First-principles data

[mBEEF] FeIr3Ga2 (space group #123), (101) surface, 11.4 Å film: net magnetic moment = 0.64 μB/atom
[PBEsol+SOC] CeTeCl (space group #129) (remark: doubtful: the result may have an error that comes from the set-up or the analysis): net magnetic moment = 0.31 μB/atom
[MS0] Co4Ni (space group I4/m): net magnetic moment = 1.56 μB/atom
[LDA] BaNbRhO6 (space group P312), (11-20) surface, 7.9 Å film: net magnetic moment = 0.07 μB/atom
[HISS] Fe4CoPt3 (space group #139), (100) surface, 5.6 Å film (remark: doubtful: the cells may be in different spin or electronic states, so their differences needn't come from the stated change): net magnetic moment = 2.12 μB/atom
[r2SCAN+rVV10] CoI2O6 (space group #4), (100) surface, 10.8 Å film: net magnetic moment = 0.33 μB/atom
[PBEsol] CoPtCu4 (space group #164), (10-10) surface, 4.5 Å film: net magnetic moment = 0.28 μB/atom
[PBEsol] Ba2SrFe2PbO9 (space group #164): net magnetic moment = 0.49 μB/atom
[r2SCAN+rVV10] FeIr2Rh (space group #139), (100) surface, 5.7 Å film: net magnetic moment = 1.00 μB/atom
[PBEsol] Co3Ni2 (space group #166), (11-20) surface, 6.1 Å film: net magnetic moment = 1.31 μB/atom
[LDA (VWN)] inverse Heusler Mn2CoGe: net magnetic moment = 0.75 μB/atom; vs experiment: saturation moment per atom 0.7475 μB (polycrystal, 5 K, SQUID)
[LDA] MgTm (space group #221), (110) surface, 5.4 Å film: net magnetic moment = 0.57 μB/atom
[PBEsol] Ti2Pd2In, slab model of the (100) surface, about 11 Å thick (on the ordered crystal's own axes), with Cu for the outermost Pd (remark: doubtful: the cells may be in different spin or electronic states, so their differences needn't come from the stated change): net magnetic moment = 0.19 μB/atom
[r2SCAN+rVV10] Nb5Cr4Fe (space group #123): net magnetic moment = 0.30 μB/atom
[HSE12s] Ca2VO4, slab model of the (010) surface, about 14 Å thick (on the ordered crystal's own axes), with Mg for the outermost Ca: net magnetic moment = 0.14 μB/atom
[LDA] HfVS2Se2 (space group Pm), sheet, 2 layers: net magnetic moment = 0.17 μB/atom
[r²SCAN] Mg6MnGa2, slab model of the (10-10) surface, about 14 Å thick (on the ordered crystal's own axes) (remark: not the ground state): net magnetic moment = 0.41 μB/atom
[r²SCAN] PbFCl-type gadolinium oxychloride, (100) surface, 3.9 Å film: net magnetic moment = 2.33 μB/atom
[PBEsol+SOC] TiVO4 (space group #12): net magnetic moment = 0.17 μB/atom
[HSE06+D3(BJ)] VTe4 (space group #125), two-dimensional structure, 2 layers: net magnetic moment = 0.26 μB/atom
[PBEsol] CuZn2P2O8 (space group P-1), (001) surface, 12.3 Å film: net magnetic moment = 0.08 μB/atom
[PBEsol] TiCoNiCu, (110) film, about 8 Å thick, with Ag for the outermost Cu: net magnetic moment = 0.08 μB/atom
[PBEsol] Fe4Al3 (space group #139): net magnetic moment = 1.07 μB/atom
[PBEsol] full-Heusler TiMn2Ge (space group #225), (110) surface, 4.1 Å film (remark: doubtful): net magnetic moment = 0.83 μB/atom
[HSE06] CrIrGa2 (space group #225), (110) surface, 10.7 Å film: net magnetic moment = 0.90 μB/atom
[HSE06] MgOsO4, slab model of the (010) surface, about 13 Å thick ({110} on the underlying tetragonal axes), with Se for the outermost O: net magnetic moment = 0.15 μB/atom
[HSE06] MnCoGe (space group #194), (10-10) surface, 7.0 Å film: net magnetic moment = 1.64 μB/atom
[HISS] MnFe3CoPd2Ni (space group #12): net magnetic moment = 2.14 μB/atom
[GAM] Ce2TeSeCl2 (space group #99): net magnetic moment = 0.33 μB/atom
[HSE06] CaFeGe2O6 (space group C2/c), (001) surface, 10.4 Å film: net magnetic moment = 0.40 μB/atom
[rVV10] YCuMnTe3 (space group #63), two-dimensional structure, 2 layers: net magnetic moment = 0.79 μB/atom
[HSE06] DyAgSn (space group #186): net magnetic moment = 1.57 μB/atom